crystal  symmetry  system  theory  remark  result  lab value
indium antimonide  -  at 6 GPa  PBEsol0  -  theoretical electronic band gap 1.5 eV  InSb (zinc blende, F-43m) at ambient pressure: band gap 0.23 eV (literature experimental data extrapolated to 0 K)
sodium chloride  -  -  GGA-PBEsol  without LO-TO splitting  top zone-centre optical mode 167 cm^-1  NaCl (Fm-3m): highest zone-centre phonon 164 cm⁻¹ (film, far-infrared transmission)
NaP<sub>3</sub>  R-3m  -  GGA-PBEsol  without LO-TO splitting  top zone-centre optical mode 744 cm^-1  -
aluminum antimonide  -  at 2 GPa  PET-OMAD-S (machine-learned potential)  -  cell volume per atom 28 Å³ per atom  AlSb (F-43m) at ambient pressure: volume 28.86 Å³/atom (diffraction)
lithium fluoride  -  uniaxially strained by +1.5% along [001]  GGA-PBEsol  doubtful  hole eff. mass (directional harmonic avg.) 2.234 mₑ  -
Ti<sub>2</sub>AlN  P6<sub>3</sub>/mmc  under biaxial strain of -1.2% in the (0001) plane  revPBE  -  near-Fermi-level density of states (DOS, window half-width ≈ 0.2 eV) 0.457 states/eV per atom  -
HfZrN<sub>2</sub>  P-6m2  -  PET-OMAD-S (machine-learned potential)  -  lowest Γ-point phonon frequency excluding acoustic modes (imaginary reported as negative) 151.5 cm^-1  -
fcc lanthanum  Fm-3m  -  PET-OMAD-S (machine-learned potential)  -  modulus of rigidity (Hill average) 1.61 GPa; polycrystalline Young's modulus (Hill) 4.74 GPa; c<sub>11</sub> 30.51 GPa; c<sub>12</sub> 26.47 GPa; c<sub>44</sub> 1.39 GPa; ν<sub>H</sub> 0.472  C11 34.5 GPa (fcc, single crystal, 298 K, metastable fcc phase), C12 20.4 GPa (fcc, single crystal, 298 K, metastable fcc phase), C44 18 GPa (fcc), Poisson's ratio 0.28 (fcc, polycrystal, derived from measured elastic moduli); La (P63/mmc): shear modulus 14.7 GPa (low reliability); La (α, dhcp, P63/mmc): Young's modulus 36.6 GPa